{"formula": "OsNb2B2", "sg": "P4/mnc", "xc": "PBE", "volume per atom [Å³/atom]": 12.0}
{"formula": "Pb2C2O4F2", "sg": "C2/m", "xc": "r2SCAN+rVV10", "volume per atom [Å³/atom]": 14.5}
{"formula": "YLiBr2", "sg": "P63/mmc", "xc": "r2SCAN", "volume per atom [Å³/atom]": 22.9}
{"formula": "Mn4Cu5F18", "sg": "P21/c", "xc": "r2SCAN", "volume per atom [Å³/atom]": 12.1}
{"formula": "NaBiS2", "sg": "R-3m", "xc": "r2SCAN+rVV10", "volume per atom [Å³/atom]": 23.5}
{"formula": "Pb2CsF5", "sg": "I-4m2", "xc": "PBE0", "volume per atom [Å³/atom]": 22.2}
{"formula": "AgIrF6", "sg": "P-1", "xc": "r2SCAN", "volume per atom [Å³/atom]": 14.5}
{"formula": "RhUSi", "sg": "Pnma", "xc": "r2SCAN", "volume per atom [Å³/atom]": 18.1}
{"formula": "MnPa2O6", "sg": "P-3m1", "xc": "r2SCAN+U", "volume per atom [Å³/atom]": 12.8}
{"formula": "CrSrCsF5", "sg": "I4/mmm", "xc": "r2SCAN+U+rVV10", "volume per atom [Å³/atom]": 16.6}
{"formula": "CuMgLu", "sg": "P-62m", "case": "no spin", "xc": "r2SCAN", "volume per atom [Å³/atom]": 20.1}
{"formula": "Pt3Ba2Li14", "sg": "R-3m", "xc": "r2SCAN", "volume per atom [Å³/atom]": 19.9}
{"formula": "CrF3", "sg": "Pnma", "xc": "r2SCAN+U", "volume per atom [Å³/atom]": 11.9}
{"formula": "Ni4ZrC2", "sg": "P42/mnm", "xc": "r2SCAN", "volume per atom [Å³/atom]": 9.9}
{"formula": "BaYCuSe3", "sg": "Cmcm", "xc": "HSE06", "volume per atom [Å³/atom]": 26.0}
{"formula": "ZnCaSi2P4", "sg": "Pc", "xc": "r2SCAN", "volume per atom [Å³/atom]": 21.3}
{"formula": "ReHgLiO4", "sg": "F-43m", "xc": "r2SCAN", "volume per atom [Å³/atom]": 21.6}
{"formula": "NiW4Si3", "sg": "I4/mcm", "xc": "r2SCAN", "volume per atom [Å³/atom]": 13.6}
{"formula": "Ba3V2O8", "sg": "R-3m", "experiment": "volume = 15.79 Å³/atom (diffraction)", "xc": "PBE", "volume per atom [Å³/atom]": 16.3}
{"formula": "ThBiRaFrO6", "sg": "F-43m", "xc": "r2SCAN", "volume per atom [Å³/atom]": 17.6}
{"formula": "Cr2Mn2NiSe6", "sg": "R-3", "xc": "r2SCAN", "volume per atom [Å³/atom]": 19.6}
{"formula": "AcMn4Sn2", "sg": "P42/mnm", "xc": "r2SCAN", "volume per atom [Å³/atom]": 22.1}
{"formula": "Yb2O3", "sg": "R-3c", "experiment": "Yb2O3 (Ia-3): volume = 14.18 Å³/atom (diffraction)", "xc": "r2SCAN+rVV10", "volume per atom [Å³/atom]": 13.6}
{"formula": "TcTiLi4O6", "sg": "C2", "xc": "r2SCAN", "volume per atom [Å³/atom]": 9.0}
{"formula": "MgPbCs2F6", "sg": "Fm-3m", "xc": "PBE", "volume per atom [Å³/atom]": 18.8}
{"formula": "Hf2B2O7", "sg": "C2/m", "xc": "PBE", "volume per atom [Å³/atom]": 10.2}
{"formula": "SbICl2", "sg": "P21/m", "xc": "rev-vdW-DF2", "volume per atom [Å³/atom]": 31.8}
{"formula": "Cr2SrAs2", "sg": "I4/mmm", "xc": "PBE", "volume per atom [Å³/atom]": 20.3}
{"formula": "ordered Mg0.5Cd0.5Be2As2", "sg": "P-3m1", "xc": "HSE06", "volume per atom [Å³/atom]": 16.3}
{"formula": "Ag2SeCl6", "sg": "R-3", "xc": "rev-vdW-DF2", "volume per atom [Å³/atom]": 23.6}
{"formula": "K3Li2Be6F17", "sg": "R3", "xc": "r2SCAN+rVV10", "volume per atom [Å³/atom]": 11.8}
{"formula": "TaBa2TlO6", "sg": "Fm-3m", "xc": "r2SCANh", "volume per atom [Å³/atom]": 14.8}